Computed values

formula; symmetry; system; functional; remark; result; expt.
Mo2NbC; I4/mmm, #139; -; r²SCAN; -; formation enthalpy -0.29 eV/atom; -
TiNbB4; Pmmm; -; r²SCAN; -; "volumetric mass density 5.73 g/cm3; E_compound − E_competing phases -3 meV atom⁻¹; cohesive energy 6.93 eV/atom; DOS at the Fermi level 0.24 per eV per atom"; -
zinc-blende magnesium sulfide; -; -; PBEsol, Reuss's bound at 300 K; -; Reuss-averaged bulk modulus at 300 K (PBEsol) 56.3 GPa; MgS (Fm-3m): bulk modulus = 78.9 GPa (powder, high-pressure equation of state)
CdBiTe; R-3m, #166; -; r²SCAN+D4; -; "volumetric mass density 7.25 g/cm3; E_compound − E_competing phases 92 meV atom⁻¹; DOS at the Fermi level 0.04 per eV per atom"; -
NbHS2; P63/mmc; -; rev-vdW-DF2; -; formation enthalpy -0.93 eV/atom; -
Li4(BH4)Cl3; Cc; -; r²SCAN; -; "shear elastic modulus 8.9 GPa; Young's modulus 23.6 GPa"; -
thallium perrhenate; I41/a, #88; -; r²SCAN+rVV10; -; net magnetic moment μ 0.00 μ_B/atom; -
Pd3BaP; P4/nmm, #129; -; r²SCAN; -; volume per atom 19.7 Å³/atom; -
Ca3BaOCl6; P63mc, #186; -; r²SCAN+rVV10; -; formation enthalpy -2.94 eV/atom; -
ZnMgSbN3; Cm, #8; -; r²SCAN; -; volume per atom 13.2 Å³/atom; -
ordered TlI0.5Br0.5; Amm2, #38; -; HSE06; -; theoretical electronic band gap 2.46 eV; -
CuLi3O2; R-3m, #166; -; r²SCAN; -; "volumetric mass density 3.48 g/cm3; E_compound − E_competing phases 82 meV atom⁻¹; cohesive energy 3.95 eV/atom"; -
Ba2SbTe2F3; Pmn21, #31; nonmagnetic calculation; rev-vdW-DF2; -; volumetric mass density 5.48 g/cm3; -
Zr4O2N3F3; P1; -; the Bethe-Salpeter equation (on r²SCAN's bands); -; "Eb^BSE (lowest singlet exciton) 0.573 eV; splitting between the lowest singlet and the lowest bright exciton 0.000 meV; total oscillator strength f_tot of the first bright exciton 0.91 per nm³; oscillator strength of the first bright exciton along its strongest polarization direction 2.7 per nm³; exciton singlet–triplet splitting 62.2 meV"; -
Li2N2O5; C2, #5; -; r²SCAN+D4; -; net magnetic moment μ 0.00 μ_B/atom; -
AlMg2La; F-43m, #216; -; r²SCAN; -; theoretical electronic band gap 0.00 eV; -
NaYOsH6; F-43m; -; HSE06; -; theoretical lowest direct bandgap 4.15 eV; -
Ru2ZnSi; Fm-3m; -; r²SCAN; -; volume per atom 12.7 Å³/atom; -
SnRhTh; P-62m, #189; -; r²SCAN; -; theoretical electronic band gap 0.00 eV; -
VBO4; I-4, #82; -; r²SCAN, static, by perturbation theory; -; "powder average of the second-order non-linear coefficient d at zero frequency 7.15 pm/V; max. static d_eff (all polarizations parallel) 9.77 pm/V"; -
HfCdRbF7; Cmcm, #63; -; r²SCAN; -; theoretical lowest direct bandgap 6.02 eV; -
CdSb7As; Cm; wavelength: 633, thickness: 10; r²SCAN+rVV10; -; "⟨σ_abs⟩/V over the 700–1350 nm band for a small sphere in H₂O 2.3 μm² per μm³; mean interband contribution to Im ε between 800 and 2500 nm 46.0"; -
Na3CuGeS4; C2; -; rev-vdW-DF2; -; net magnetic moment μ 0.00 μ_B/atom; -
ordered K0.75Li0.25I; R3m, #160; -; r²SCAN+rVV10; without LO-TO splitting; ω_max(Γ) 283 cm-1; -